First-principles data

[PET-MAD-S 1.6 (machine-learned potential)] In2Ga6As5N3 (Pm): volume = 19 Å³ per atom
[DFT-PBEsol] In5As3Sb2 (Cm, #8): volume = 31 Å³ per atom
[DFT-PBEsol] TlGaTe2 (I4/mcm, #140): volume = 29 Å³ per atom [expt.: volume 30.48 Å³/atom (diffraction)]
[DFT-PBE] 4H-Ge (P6_3/mmc, #194): volume = 24 Å³ per atom [expt.: Ge (Fd-3m): volume 22.63 Å³/atom (diffraction)]
[GFN1-xTB (tight binding)] MoW2VS8 (Pmm2, #25) (remark: doubtful: it relaxed to a cell whose proportions differ from the given one's by over 8%): volume = 17 Å³ per atom
[DFT-PBEsol] SrAs2O6 (P-31m): volume = 13 Å³ per atom
[AM05] Ga4Al2P3N3 (C222, #21): volume = 15 Å³ per atom
[DFT-r2SCAN] Al2B4P5N (C222, #21): volume = 13 Å³ per atom
[PBE+D3(BJ)] In2SeS (P-3m1, #164): volume = 28 Å³ per atom
[MEAM (force field)] hcp Pt (P63/mmc): volume = 15 Å³ per atom [expt.: Pt (Fm-3m): volume 15.09 Å³/atom (diffraction)]
[DFT-PBE] beta-quartz GeO2: volume = 17 Å³ per atom [expt.: GeO2 (P42/mnm): volume 9.20 Å³/atom (diffraction)]
[MS2] HfTi2ZrO8 (P422): volume = 10 Å³ per atom
[PET-MAD-S 1.6 (machine-learned potential)] Al6P5N (P31m, #157): volume = 18 Å³ per atom
[DFT (LDA)] TiTaNbC3 (P3m1, #156): volume = 10 Å³ per atom
[DFT-PBEsol] La2Si3N4O3 (P-421m): volume = 13 Å³ per atom
[DFT-PBEsol] hcp Pd (P63/mmc): volume = 15 Å³ per atom [expt.: Pd (Fm-3m): volume 14.75 Å³/atom (diffraction)]